compound & space group & system & functional & work function Φ [eV] & measured \\
\hline
YMnC & P4$_{2}$/nnm & (100) face & r2SCAN meta-GGA & 3.57 & - \\
ScFe2 & Fd-3m & (331) surface & r2SCAN meta-GGA & 3.47 & - \\
Co3Ni & I4/mmm & (112) surface & r2SCAN meta-GGA & 4.98 & - \\
ZrMoN2 & Pnma & (110) surface & r2SCAN meta-GGA & 3.57 & - \\
W$_{2}$Tc$_{2}$H$_{3}$ & Pbam & (021) face & r2SCAN meta-GGA & 4.42 & - \\
TiCr$_{3}$Al$_{2}$ & P$\bar{3}$m1 & (01$\bar{1}$1) face & r2SCAN meta-GGA & 3.85 & - \\
B2 CoGa & - & (221) face & r2SCAN meta-GGA & 4.60 & - \\
VMn$_{3}$C & Pm$\bar{3}$m & (310) face & r2SCAN meta-GGA & 3.90 & - \\
Cu$_{3}$GaTe$_{4}$ & I$\bar{4}$2m & (102) face & r²SCAN+rVV10 & 5.26 & - \\
TcN & Pm$\bar{3}$m & (221) face & r2SCAN meta-GGA & 4.73 & - \\
Cu2Sb-type MnAlGe & - & (100) face & r2SCAN meta-GGA & 4.60 & - \\
TiMo & Pm$\bar{3}$m & (110) face & r2SCAN meta-GGA & 4.61 & - \\
Nb2Mn3Be & P63/mmc & (21-30) surface & r2SCAN meta-GGA & 3.90 & - \\
Mg$_{3}$Co$_{2}$Ru & P$\bar{3}$m1 & (11$\bar{2}$1) face & r2SCAN meta-GGA & 3.71 & - \\
Co$_{2}$NbSn & I4/mmm & (301) face & DFT (PBEsol) & 4.05 & - \\
TiVGa & P6$_{3}$/mmc & (10$\bar{1}$3) face & DFT (PBEsol) & 4.11 & - \\
KBe$_{4}$P$_{3}$ & P$\bar{4}$3m & (310) face & r2SCAN meta-GGA & 4.08 & - \\
Fe$_{7}$Ge & C2/m & (22$\bar{1}$) face & r²SCAN+rVV10 & 4.79 & - \\
Mn2IrAl & P4/mmm & (112) surface & r2SCAN meta-GGA & 4.69 & - \\
Ti$_{2}$Fe$_{2}$GaC$_{3}$ & P6$_{3}$/mmc & (10$\bar{1}$2) face, non-spin-polarized & DFT (PBEsol) & 4.21 & - \\
Cr$_{3}$Th$_{4}$N$_{8}$ & I4/mmm & (107) face & DFT (PBEsol) & 3.73 & - \\
CuAsTe & Pnma & (100) face & r2SCAN meta-GGA & 4.44 & - \\
Ni13Pt2 & P-1 & (1-10) surface & r2SCAN meta-GGA & 4.58 & - \\
Co$_{2}$Be & I4/mcm & (211) face & DFT (PBEsol) & 4.86 & - \\
Ta5Re2Os8Al5 & P4/mmm & (115) surface & r2SCAN meta-GGA & 4.92 & - \\
Sc$_{2}$GaVN$_{2}$ & P6$_{3}$/mmc & (10$\bar{1}$4) face & r2SCAN meta-GGA & 3.69 & - \\
monoclinic Cr$_{3}$Te$_{4}$ & - & (001) face & r2SCAN meta-GGA & 5.23 & Cr3Te4 (C2/m): work function = 5.49 eV (film, 7 nm, synchrotron photoemission) \\
Y$_{6}$MnTe$_{2}$ & P$\bar{6}$2m & (10$\bar{1}$0) face & r2SCAN meta-GGA & 2.95 & - \\
V$_{8}$ReGe & P2/m & (21$\bar{1}$) face & DFT (PBEsol) & 4.75 & - \\
Cu$_{3}$MnGa$_{2}$Se$_{6}$ & Fdd2 & (010) face & r2SCAN meta-GGA & 5.50 & - \\
Ti$_{6}$CN$_{3}$ & P2$_{1}$/m & (10$\bar{2}$) face & r2SCAN meta-GGA & 4.44 & - \\
tetragonal Heusler Rh$_{2}$FeSb & - & (112) face & r2SCAN meta-GGA & 4.50 & - \\